{"compound": "ordered Hf0.5Ti0.5Ni2", "space_group": "F-43m", "method": "DFT (LDA)", "density of states within about 0.4 eV of the Fermi level [states/eV per atom]": 1.170}
{"compound": "Pd2PtCu", "space_group": "P4/mmm", "system": "on the lattice of Pd2PtAu", "method": "hybrid DFT (HSE06)", "lowest optical phonon at the zone centre (negative if imaginary) [cm⁻¹]": 79.58}
{"compound": "Nb2W2MoC5", "space_group": "P3m1", "method": "PET-OMat-S (machine-learned potential)", "remark": "without LO-TO splitting", "highest zone-center phonon [cm⁻¹]": 717}
{"compound": "Mo2NbRu2Cu", "space_group": "P4mm", "method": "hybrid DFT (HSE06)", "density of states within about 0.2 eV of the Fermi level [states/eV per atom]": 0.773}
{"compound": "rocksalt ZnO", "space_group": "Fm-3m", "system": "-0.5% uniaxial strain along [111]", "method": "hybrid DFT (HSE06)", "calculated smallest direct gap [eV]": 3.948, "measured": "unstrained ZnO (hexagonal, P63mc): band gap = 3.3 eV"}
{"compound": "Pb2Sn2SeSTe2", "space_group": "P2/m", "method": "DFT (r2SCAN)", "density [g/cm³]": 6.999, "mean distance to the nearest neighbour [Å]": 3.051, "lattice constant a [Å]": 7.610, "lattice constant b [Å]": 4.409, "lattice constant c [Å]": 7.632, "β of the conventional cell [°]": 109.4}
{"compound": "Sc6Sb2PS3", "space_group": "C2/m", "system": "on the lattice of Sc6As2PS3", "method": "DFT (r2SCAN)", "lowest optical phonon at the zone centre (negative if imaginary) [cm⁻¹]": 98.40}
{"compound": "VRhZn", "space_group": "P4/nmm", "method": "DFT (PBEsol)", "density of states within about 0.4 eV of the Fermi level [states/eV per atom]": 0.671}
{"compound": "LiAgAl2Se3Te", "space_group": "P1", "method": "DFT (r2SCAN)", "formation energy [eV per atom]": -0.91}
{"compound": "RbAuH2I4", "space_group": "I222", "system": "on the lattice of RbAgH2I4", "method": "hybrid DFT (HSE06)", "calculated smallest direct gap [eV]": 3.271}
{"compound": "TiSnPtS6", "space_group": "P3m1", "method": "r2SCAN-L", "hole mass (harmonic mean over directions) [m_e]": 1.516}
{"compound": "Y2Fe4Si3Ge", "space_group": "Amm2", "method": "DFT (PBEsol)", "mean distance from Si to its 5 nearest neighbours [Å]": 2.300}
{"compound": "In3Al2P4N", "space_group": "Imm2", "method": "hybrid DFT (HSE06)", "calculated band gap [eV]": 1.41}
{"compound": "YSc2AlN4", "space_group": "R-3m", "method": "r2SCAN+D3(BJ)-ATM", "electron effective mass [electron masses]": 0.29}
{"compound": "Cs2PoBrCl5", "space_group": "I4mm", "method": "DFT (PBEsol)", "formation energy [eV per atom]": -1.44}
{"compound": "HfZrS2Te2", "space_group": "P3m1", "method": "optPBE-vdW", "density of states within about 0.2 eV of the Fermi level [states/eV per atom]": 0.216, "shear modulus (Hill average) [GPa]": 13.78, "Young's modulus (Hill average) [GPa]": 35.09, "elastic constant C11 [GPa]": 87.42, "elastic constant C12 [GPa]": 20.28, "elastic constant C13 [GPa]": 8.79}
{"compound": "Rh4Sn3Pb5", "space_group": "P-43m", "system": "-1.2% uniaxial strain along [110]", "method": "DFT (r2SCAN)", "lowest optical phonon at the zone centre (negative if imaginary) [cm⁻¹]": 45.55}
{"compound": "ordered GaSb0.5As0.5", "space_group": "Cm", "method": "DFT (r2SCAN)", "density [g/cm³]": 5.374, "mean distance to the nearest neighbour [Å]": 2.511, "lattice constant a [Å]": 7.235, "lattice constant b [Å]": 12.53, "lattice constant c [Å]": 7.284, "β of the conventional cell [°]": 109.3}
{"compound": "Ba2CaS3", "space_group": "P-3m1", "method": "DFT (r2SCAN)", "calculated smallest direct gap [eV]": 2.825}
{"compound": "W2GaC", "space_group": "P63/mmc", "method": "rSCAN", "density of states within about 0.2 eV of the Fermi level [states/eV per atom]": 0.506}
{"compound": "BiTlF6", "space_group": "R-3", "method": "DFT (PBEsol)", "remark": "without LO-TO splitting", "highest zone-center phonon [cm⁻¹]": 503}
{"compound": "LaPtGe3", "space_group": "I4mm", "method": "hybrid DFT (HSE06)", "bulk modulus [GPa]": 107}
{"compound": "NiSn4", "space_group": "I4/mmm", "system": "+2.4% biaxial strain in the (001) plane", "method": "MN15-L", "density of states within about 0.2 eV of the Fermi level [states/eV per atom]": 0.512}
{"compound": "GeS", "space_group": "Pmn21", "method": "r2SCANh", "calculated smallest direct gap [eV]": 1.282, "measured": "GeS (Pnma): smallest direct gap = 1.6 eV (single crystal, room-temperature absorption)"}